First-principles data

Antimony substituting for lead in SrPbSe₂ in #123 (1 in 8) was studied in PBEsol, where its calculated widest band gap in the vicinity of the Fermi level equals 0.635 eV and its calculated HOMO-LUMO energy gap ΔEHL equals 0.000 eV.
Within DD-r2SCANH, CsK₂Au₃Sb₂ in #166 is found to have a calculated widest band gap in the vicinity of the Fermi level of 1.649 eV and a calculated HOMO-LUMO energy gap ΔEHL of 1.649 eV.
Oxygen substituting for fluorine (site 3 of 5) in HPb₂PF₁₀ in #2 (5% O) was studied in GW (G0W0@r2SCAN) (remark: doubtful), where its calculated widest band gap in the vicinity of the Fermi level equals 4.476 eV.
In the lab, Bi0.5Na0.5TiO3 (rhombohedral perovskite, R3c) shows a band gap of 3.3 eV. Within HSE06, NaBiTi₂O₆ in #99 is found to have a calculated widest band gap in the vicinity of the Fermi level of 3.904 eV and a calculated HOMO-LUMO energy gap ΔEHL of 3.904 eV.
Within r2SCAN, magnesium substituting for beryllium in BeCdSe₂ in #122 (1 in 8) is found to have a calculated widest band gap in the vicinity of the Fermi level of 2.259 eV and a calculated HOMO-LUMO energy gap ΔEHL of 2.259 eV.
Within DD-r2SCANH, manganese substituting for silver in Ag₃NO₃Se in #161 (1 in 12) (remark: doubtful: the moment doesn't fit the electron count, so bands are partly filled on this k-mesh) is found to have a calculated widest band gap in the vicinity of the Fermi level of 1.355 eV, a calculated HOMO-LUMO energy gap ΔEHL of 0.000 eV, a total spin magnetic moment of the cell of 4.75 μB and a largest on-site spin moment of 4.300 μB.
Experiment gives ZnSe (F-43m) a band gap of 2.82 eV (zincblende, 0 K). ZnSe was studied in DSH, where its calculated widest band gap in the vicinity of the Fermi level equals 2.950 eV and its calculated HOMO-LUMO energy gap ΔEHL equals 2.950 eV.
Within HSE03, hydrogen substituting for oxygen (3-fold site) in a sheet of PdSeO₃ (1 in 18) is found to have a calculated widest band gap in the vicinity of the Fermi level of 1.050 eV, a calculated HOMO-LUMO energy gap ΔEHL of 1.050 eV, a total spin magnetic moment of the cell of 1 μB and a largest on-site spin moment of 0.365 μB.